r²SCAN predicts that Cr1 Ti1 Zr1 (Imma) has a ΔE_f of 0.19 eV/atom.
PET-OMat-S (machine-learned potential) predicts that Ba1 O6 Sr1 Ta1 Zr1 (P4/nmm) (+1.5% shear strain between [001] and [110]) has a total energy per atom referenced to zero strain of 0.566 meV atom⁻¹ and a stress in shear of 0.834 GPa.
PET-OMat-S+D3(BJ) (machine-learned potential) gives In2 S1 Se1 (Cm) (remark: doubtful: it relaxed to a cell whose proportions differ from the given one's by over 8%) a ΔE_f of -0.55 eV/atom.
revTPSS predicts that Pt1 Sn2 Ta1 Te8 (P3m1) has a density of states N(E) averaged over approximately E_F ± 0.4 eV of 0.493 states/eV per atom.
HSE06+D3(BJ) predicts that As2 C2 F12 N2 Te4 (P21/c) (at 2 GPa) has an effective mass of electrons of 1.63 m_0.
HSE gives Ti4Mn2Rh4Au2Al3Ga (Fmm2) a density of states N(E) averaged over approximately E_F ± 0.4 eV of 0.262 states/eV per atom.
GGA-PBEsol predicts that Mo1 Ni2 Rh1 (P4/mmm) has a second-order elastic constant C12 of 211.7 GPa, a second-order elastic constant C13 of 220.6 GPa, a second-order elastic constant C33 of 331.8 GPa, a second-order elastic constant C44 of 150.2 GPa, a max. atomic spin moment m_s of 0.215 μB and a Voigt-Reuss-Hill Poisson ratio ν_VRH of 0.339.
rev-vdW-DF2 gives Br1 O1 Tl1 (Pmmn) (on the lattice of TlOCl) a theoretical minimum direct band gap of 0.599 eV.
r²SCAN+D3(BJ) gives C34H24Se2 (C2/c) a compression modulus of 13 GPa.
r²SCAN predicts that Ca2 Mn1 O4 (I4/mmm) (remark: not the ground state; doubtful) has a theoretical bandgap of 0.56 eV.
DD-RSH-CAM gives C14H14Cl2N2OZn (P-1) a theoretical bandgap of 4.37 eV.
HSE predicts that Cu1 O2 V1 (P63/mmc) (on the lattice of ScCuO2) has a magnetization M of 0.50 μB per atom.
LDA gives VRh8 (I4/mmm) (at 6 GPa) a density of states N(E) averaged over approximately E_F ± 0.2 eV of 1.071 states/eV per atom.
PET-OMat-S (machine-learned potential) predicts that Mn4 Nb5 Ru1 (P4/mmm) (+3% biaxial strain in the (001) plane, other dimensions held) has a total energy per atom referenced to zero strain of 37.88 meV atom⁻¹ and an average in-plane normal stress (+ tensile, − compressive) of 13.15 GPa.
HSE gives Ba2 O2 S2 Sn1 (P21/m) a theoretical bandgap of 3.44 eV.
GGA-PBEsol gives Cl6 Si1 Zn1 (R-3) a ΔE_f of -1.02 eV/atom.
r²SCAN+D3(BJ) predicts that C2H4N4 (P21/c) (at 1 GPa) (remark: doubtful) has a hole effective mass (harmonic mean over directions) of 5.312 m_0.
r²SCAN gives Bi2 Cs1 K1 Zn2 (P-3m1) (remark: without LO-TO splitting) a highest Γ-point phonon frequency of 158 cm⁻¹.
DSH gives enstatite (MgSiO3) a theoretical bandgap of 8.79 eV. Measurements on it find a band gap of 8.8 eV (enstatite, 300 K, normal-incidence specular reflectance).
HSE gives Rb1 Sc5 Se4 Te4 (Cm) (+3.6% biaxial strain in the (001) plane, other dimensions held) a theoretical bandgap of 1.60 eV.
rVV10 gives Bi2 In2 S3 Te3 (Pm) a V/N of 29.9 Å³/atom.
N12 predicts that zinc-blende SrO has a V/N of 21.3 Å³/atom. In the lab, SrO (Fm-3m) shows a volume of 17.19 Å³/atom (298 K, diffraction).
r²SCAN gives kyanite (Al2SiO5) (-1.2% biaxial strain in the (100) plane) a maximum distance from Al to its first-shell neighbors of 1.985 angstrom and an out-of-plane strain normal to (100) of 0.634 %.
LDA predicts that Ga2 Lu2 Pd1 Pt3 (P3m1) has a V/N of 17.2 Å³/atom.
GGA-PBEsol predicts that Ge1 Sn4 Te5 (I4/mmm) has a G_VRH of 29.85 GPa, an E_Hill of 74.14 GPa, a second-order elastic constant C11 of 86.89 GPa, a second-order elastic constant C12 of 55.62 GPa, a second-order elastic constant C13 of 2.07 GPa and a second-order elastic constant C33 of 137.8 GPa.
EAM (force field) gives Fe1 Ni2 Pd6 (Fmmm) a V/N of 13.7 Å³/atom.
LDA gives MnFe2PtNi2 (P4mm) (remark: doubtful: it includes the strain energy of another functional's geometry) a ΔE_f of 0.04 eV/atom.
GGA-PBEsol predicts that Fe3 Rh4 Si1 (I4/mmm) (remark: doubtful: it relaxed to a cell whose proportions differ from the given one's by over 8%) has a magnetization M of 0.00 μB per atom.
HSE gives Ba1 Sn2 (P6/mmm) a V/N of 35.9 Å³/atom. As measured, Ba1 Sn2 (P-3m1) has a volume of 34.65 Å³/atom (293 K, diffraction).
LDA predicts that Cr2 Fe2 Ni3 Pt1 (I4mm) has a density of states N(E) averaged over approximately E_F ± 0.2 eV of 1.055 states/eV per atom, a spin polarization near the Fermi level of -15.53 % and a max. atomic spin moment m_s of 2.297 μB.
HSE gives In1 N2 Sc1 (P-3m1) an effective mass of electrons of 0.21 m_0.
GGA-PBEsol predicts that Bi4 Sn1 Te4 (C2/m) has a ΔE_f of -0.12 eV/atom.